Task: estimate the PET-OMat-S (machine-learned potential) result for Ni$_4$Pt$_2$CoFe (space group P$\bar{4}$m2).
Answer: lowest zone-centre optic mode frequency (negative when imaginary) 65.30 cm-1

Task: estimate the HSE06 result for Cu$_2$B$_2$S$_3$Se (space group Pc).
Answer: onset energy of strong light absorption (abs. coeff. 10/μm) 3.760 eV, reflectance R at λ = 589 nm 23.34 %, refractive index n (λ = 589 nm) 2.869, 589 nm extinction coefficient 0.000, refractive index n (λ = 193 nm) 2.088 and 193 nm extinction coefficient 1.538

Q: What does r2SCAN give for SnPt$_8$ (space group I4/mmm) (biaxial ε$_∥$ = -1.6%, (110) plane)?
A: The unit-cell parameter a is 8.453 Å, the c lattice constant is 3.931 Å, the density is 19.87 g/cm³, the ⟨d$_{NN}$⟩ is 2.767 Å, the shortest bond length from Sn to its first coordination sphere is 2.762 Å and the longest Sn bond length in the first coordination shell is 2.829 Å.

Task: estimate the PBEsol result for Pb$_4$Ti$_5$ (space group I4/mmm).
Answer: DOS near E$_F$ (about ±0.2 eV) 0.932 states/eV per atom, electron spin polarization in an energy window around E$_F$ -6.89 % and highest spin magnetic moment among all atomic sites 0.425 μ_B

Task: estimate the MACE-MPA-0+D3(BJ) (machine-learned potential) result for tin monoxide (SnO) (space group Pmn2$_1$).
Answer: cell volume per atom 18.9 Å³/atom
Experimentally, SnO (P4/nmm) has a volume of 17.48 Å³/atom (diffraction).

Q: What does r2SCAN+D3(BJ) give for Pd$_4$Te$_3$SeI$_8$ (space group Cm)?
A: The unit-cell parameter a is 13.95 Å, the unit-cell parameter b is 7.979 Å, the c lattice constant is 9.354 Å, the density is 6.508 g/cm³, the ⟨d$_{NN}$⟩ is 2.721 Å and the ∠(a, c) of the conventional cell is 111.2 deg.

Q: What does PBEsol give for Ga4NAs3 (space group Cm) (at 5 GPa)?
A: The DOS near E$_F$ (about ±0.2 eV) is 0.057 states/eV per atom.

Q: What does HSE06@PBE give for wurtzite magnesium selenide (space group P6$_3$mc) (under uniaxial strain of -2.25% in the [1$\bar{1}$00] direction)?
A: The calculated energy gap is 3.59 eV.
Experimentally, unstrained MgSe (zincblende, F-43m) has a band gap of 4.0 eV.

Task: estimate the TM result for Zr8C4S (space group P-4m2).
Answer: DOS near E$_F$ (about ±0.4 eV) 0.485 states/eV per atom

Q: What does LDA give for AlAg$_2$ (space group Pmmn)?
A: The cell volume per atom is 15.7 Å³/atom.

Task: estimate the rVV10 result for COS (space group R3m) (+2% biaxial strain in the (10-10) plane).
Answer: electron band mass 1.48 m₀

Task: estimate the HSE06 result for Ga$_4$V$_2$Sc (space group I4/mmm).
Answer: enthalpy of formation -0.49 eV per atom